First-principles data

Crystal	Space group	Case	Functional	Remark	Result	experiment
CaGe₂O₅	P1̄, triclinic	P = 3 GPa	PBEsol	-	calculated minimum direct band gap 2.756 eV	-
Li₃BiO₄	I4/mmm, tetragonal	-	GW (G₀W₀@r²SCAN)	-	calculated minimum direct band gap 2.824 eV	-
GaAl₅P₆	P31m, trigonal	uniaxial strain ε = +1% along [112̄0]	HSE06@PBE	-	calculated minimum direct band gap 2.913 eV	-
scheelite-type KTcO4	I41/a	-1.6% biaxial strain in the (001) plane	LDA	-	calculated minimum direct band gap 3.405 eV	-
YSeCl	Pmmn, orthorhombic	-	LDA	-	calculated minimum direct band gap 2.063 eV	-
CdHg₃S₄	R3m, rhombohedral	under uniaxial strain of +2.4% in the [112̄0] direction, other dimensions fixed	HSE06	-	calculated minimum direct band gap 0.635 eV	-
C10H10F6ClN2P	C2/m	-	HSE06+D3	doubtful: the cell may not be fully relaxed	calculated minimum direct band gap 5.490 eV	-
C₈H₅ClN₄	P1̄, triclinic	P = 3 GPa	r²SCAN+D3(BJ)	-	calculated minimum direct band gap 2.818 eV	-
Cd₂Zn₃Se₃Te₂	R3m, rhombohedral	P = 1 GPa	GW (G₀W₀@r²SCAN)	-	calculated minimum direct band gap 1.019 eV	-
LiAlO2	P63/mmc	-	HSE06	-	calculated minimum direct band gap 5.654 eV; hole effective mass (harmonic mean over directions) 1.251 m0	-
In₂Se₅	Cc, monoclinic	uniaxial strain ε = -2% along [100]	HSE06+D3(BJ)	-	calculated minimum direct band gap 2.084 eV	-
matlockite-type BaFBr	P4/nmm	-	PBE0	-	calculated minimum direct band gap 6.764 eV	optical gap 7.6 eV (excitation spectrum threshold)
Sc2SO5	P1	at 5 GPa	HSE06	-	calculated minimum direct band gap 5.478 eV	-
Cu₂HgSiSeS₂Te	Cm, monoclinic	uniaxial strain ε = +3% along [001]	PBEsol	-	calculated minimum direct band gap 0.327 eV	-
Sr₃Bi₂Se₆	R3̄m, rhombohedral	uniaxial strain ε = -1.2% along [11̄00]	HSE06+D3(BJ)	-	calculated minimum direct band gap 1.301 eV	-
Y₂STeH₂	P3̄m1, trigonal	-	HSE06	-	calculated minimum direct band gap 2.205 eV	-
hexagonal CdS	-	under uniaxial strain of +1% in the [11̄00] direction, other dimensions fixed	HSE06	-	calculated minimum direct band gap 2.161 eV; hole effective mass (harmonic mean over directions) 0.407 m0; strain energy 0.403 meV per atom; uniaxial stress (tension positive) 0.849 GPa	unstrained CdS (P63mc): hole mass 0.8 m_e (density-of-states); unstrained CdS (greenockite, P63mc): band gap 2.4 eV
PtSCl2	P-1	-2.4% biaxial strain in the (100) plane	HSE06	-	calculated minimum direct band gap 2.950 eV	-
Ag₂GeS₃	Cc, monoclinic	+3% isotropic strain within the (001) plane	MN15	-	calculated minimum direct band gap 3.113 eV	unstrained Ag2GeS3 (Cmc21): smallest direct gap 2.13 eV (powder, UV-vis diffuse reflectance)
SnPtS₄	P4̄m2, tetragonal	uniaxial strain ε = +1% along [001]	PBEsol	-	calculated minimum direct band gap 1.572 eV	-
InGeP	P3m1, trigonal	-	HSE06	-	calculated minimum direct band gap 0.751 eV	-
HfOI₂	R3m, rhombohedral	P = 0.5 GPa	HSE06+D3	-	calculated minimum direct band gap 1.832 eV	-
Cd₃Hg₂S₅	Imm2, orthorhombic	+0.75% isotropic strain within the (001) plane	HSE06	-	calculated minimum direct band gap 1.311 eV; strain energy 0.372 meV per atom; mean in-plane stress (negative in compression) 0.359 GPa	-
Cd₃SnSSe₃	Cm, monoclinic	in the Pb₃SnSSe₃ lattice	PBEsol	-	calculated minimum direct band gap 0.733 eV	-